Calculated properties

compound, space group, system, functional, result, experiment
BeAg₂IBr₃, Cm, -, DFT (r2SCAN), density 4.517 g/cm³; mean distance to the nearest neighbour 2.377 Å; lattice constant a 8.733 Å; lattice constant b 9.131 Å; lattice constant c 6.806 Å; β of the conventional cell 126.8 °, -
Sr3CaGa2, P4/mmm, -, DFT (r2SCAN), density 3.448 g/cm³; mean distance to the nearest neighbour 3.430 Å; lattice constant a 3.934 Å; lattice constant c 13.77 Å; mean distance from the Ga site to its 8 nearest neighbours 3.362 Å, -
Ba₃GaO₄F, I4/mcm, -, hybrid DFT (HSE06), density 6.122 g/cm³; mean distance to the nearest neighbour 2.242 Å; lattice constant a 7.228 Å; lattice constant c 11.73 Å; mean distance from the Ga site to its 4 nearest neighbours 1.867 Å, -
Sr₂Zn₂In₂GaSn₃, C2, -, DFT (r2SCAN), density 6.146 g/cm³; mean distance to the nearest neighbour 2.832 Å; lattice constant a 6.782 Å; lattice constant b 11.29 Å; lattice constant c 6.809 Å; β of the conventional cell 94.76 °, -
CrNi₂Ag, P4/mmm, -, DFT (r2SCAN), density 9.373 g/cm³; mean distance to the nearest neighbour 2.483 Å; lattice constant a 2.589 Å; lattice constant c 7.326 Å; mean distance from the Cr site to its 12 nearest neighbours 2.495 Å, -
ordered CaSe₀.₅Te₀.₅, P4/mmm, -, DFT (r2SCAN), density 4.027 g/cm³; mean distance to the nearest neighbour 3.092 Å; lattice constant a 4.373 Å; lattice constant c 6.184 Å; shortest distance from Ca to another atom 3.092 Å, -
Rh₂Al₃, I4/mmm, -, DFT (r2SCAN), density 6.947 g/cm³; mean distance to the nearest neighbour 2.559 Å; lattice constant a 3.100 Å; lattice constant c 14.26 Å; mean distance from the Rh site to its 14 nearest neighbours 2.787 Å, -
B20 NiSi, -, uniaxial strain ε = +1.2% along [001], DFT (r2SCAN), density 6.465 g/cm³; mean distance to the nearest neighbour 2.336 Å; shortest distance from Ni to its first shell of neighbours 2.336 Å; longest distance from Ni to its first shell of neighbours 2.431 Å; mean transverse strain -0.512 %, "unstrained NiSi (B31 (MnP type), Pnma): density 5.86 g/cm³"
Cu₂TaNbO₆, C2/m, -, hybrid DFT (HSE06), density 5.851 g/cm³; mean distance to the nearest neighbour 1.843 Å; lattice constant a 9.568 Å; lattice constant b 8.554 Å; lattice constant c 6.898 Å; β of the conventional cell 87.82 °, -
CsPbO₆I, P312, -, hybrid DFT (HSE06), density 5.362 g/cm³; mean distance to the nearest neighbour 2.053 Å; lattice constant a 5.454 Å; lattice constant c 6.767 Å; mean distance from the Pb site to its 6 nearest neighbours 2.168 Å, -
BaCdMgTe₃, Cmcm, -, DFT (r2SCAN), density 5.504 g/cm³; mean distance to the nearest neighbour 2.948 Å; lattice constant a 4.565 Å; lattice constant b 15.28 Å; lattice constant c 11.36 Å; mean distance from the Cd site to its 6 nearest neighbours 3.112 Å, -
Ba₂TiSnS₆, Fm3̄m, -, DFT (r2SCAN), density 4.406 g/cm³; mean distance to the nearest neighbour 2.638 Å; lattice constant a 9.849 Å; mean distance from the S site to its 2 nearest neighbours 2.462 Å, -
CoGe, Pnma, -, DFT (r2SCAN), density 8.516 g/cm³; mean distance to the nearest neighbour 2.324 Å; lattice constant a 5.354 Å; lattice constant b 3.145 Å; lattice constant c 6.094 Å; mean distance from the Ge site to its 10 nearest neighbours 2.607 Å, "CoGe (Ni3Sn4 type, C2/m): density 8.24 g/cm³ (pycnometric)"
Zr₂MgIn, I4/mmm, -, DFT (r2SCAN), density 6.117 g/cm³; mean distance to the nearest neighbour 3.131 Å; lattice constant a 4.428 Å; lattice constant c 8.904 Å; mean distance from the Mg site to its 12 nearest neighbours 3.137 Å, -
SiWO₅, Amm2, -, DFT (r2SCAN), density 6.058 g/cm³; mean distance to the nearest neighbour 1.811 Å; lattice constant a 3.647 Å; lattice constant b 3.666 Å; lattice constant c 11.97 Å; mean distance from the Si site to its 5 nearest neighbours 1.823 Å, -
Sr₂CdP₂, Cmc2₁, -, hybrid DFT (HSE06), density 4.290 g/cm³; mean distance to the nearest neighbour 2.800 Å; lattice constant a 4.338 Å; lattice constant b 16.54 Å; lattice constant c 7.545 Å; mean distance from the P site to its first shell of neighbours 2.975 Å, "a = 4.326 Å (single crystal, 200 K, single-crystal X-ray diffraction, on the paper's own axes)"